Compound & Space group & Case & experiment & Method & Remark & Volume [Å³ per atom] \\
\hline
trigonal YHgO6I & P312 & - & - & r²SCAN+D3(BJ) & - & 13.6 \\
tetragonal ordered BaZr0.5Ti0.5N2 & P4mm & - & - & r²SCAN+SOC & - & 17.1 \\
rhombohedral PdInO2 & R-3m & - & - & GGA-PBEsol & - & 13.9 \\
orthorhombic La2Ni2ON3 & Fmmm & - & - & r²SCAN+rVV10 & - & 12.9 \\
tetragonal ordered Sc0.5Al0.5N & P-4m2 & under 2 GPa & - & vdW-DF2 & - & 13.0 \\
cubic Co4Ti3Mn & Im-3m & - & - & r²SCAN+rVV10 & - & 12.7 \\
monoclinic BiAsSe2Te & P21/m & under 3 GPa & - & rVV10 & - & 27.3 \\
Nb2Pd & P4/nmm & - & - & HSE & - & 16.9 \\
monoclinic Cs2TiF4Cl2 & C2/m & under 2 GPa & - & PET-OMat-S (machine-learned potential) & - & 22.2 \\
tetragonal IrCo3Al4 & P4/mmm & - & - & vdW-DF2 & - & 13.0 \\
ZnAlBO4 & I-4 & - & - & OFR2 & - & 10.2 \\
AsGa2Al2N5 & R3m & - & - & HSE & - & 11.7 \\
monoclinic PtAu3 & C2/m & +2.4% (001) biaxial strain & - & HSE & - & 17.1 \\
Ta8Si3C & P422 & - & - & GGA-PBEsol & - & 15.1 \\
sulvanite-type Cu3VTe4 & - & - & - & GGA-PBEsol & - & 24.4 \\
trigonal DyNi2O6 & P-31m & - & - & CHGNet 0.3.0 (machine-learned potential) & - & 11.2 \\
monoclinic ordered K0.5Na0.5AgC2N2 & P2/m & under 2 GPa & - & r²SCAN & - & 17.0 \\
orthorhombic TaPt2 & Immm & under 12 GPa & TaPt2 (Cmcm) at ambient pressure: volume = 15.90 Å³/atom (diffraction) & r²SCAN-L & - & 15.4 \\
monoclinic In2SnI4 & C2/m & under 1 GPa & - & HSE & - & 38.4 \\
Hg4Br3Cl3I2 & Fmm2 & - & - & rVV10 & - & 33.2 \\
tetragonal ordered Ru2Ge0.5Si0.5 & P4/mmm & - & - & MS-PBEl & - & 15.0 \\
Cd5STe4 & I-4m2 & - & - & LDA & - & 31.1 \\
cubic Cu3As & Pm-3m & - & Cu3As (P-3c1): volume = 13.48 Å³/atom (diffraction) & SCAN & - & 22.6 \\
rhombohedral ordered TiNiGe0.5Si0.5 & R3m & - & - & r²SCAN+rVV10 & - & 14.4 \\
SnSiGe2 & Pmm2 & - & - & GGA-PBEsol & - & 24.8 \\
YVB4 & P6/mmm & - & - & SCAN & - & 9.6 \\
orthorhombic IrAsTe & Pmn21 & +2% (100) biaxial strain & - & optB86b-vdW & - & 21.4 \\
CrB-type ScSi & - & under 2.5 GPa & - & PET-OMat-S (machine-learned potential) & - & 17.7 \\
Sn4SiGe5 & R3m & at 2 GPa & - & GFN1-xTB (tight binding) & - & 26.7 \\
SiO2 & I-42d & +3% uniaxial strain along [110] & unstrained SiO2 (P3221): volume = 12.55 Å³/atom (diffraction) & BKS (force field) & doubtful & 17.0 \\
cubic WO2 & Fm-3m & -0.5% (001) biaxial strain & unstrained WO2 (P21/c): volume = 11.09 Å³/atom (diffraction) & LDA & - & 9.6 \\
cubic Cd2Si & Fm-3m & - & - & HSE & - & 22.3 \\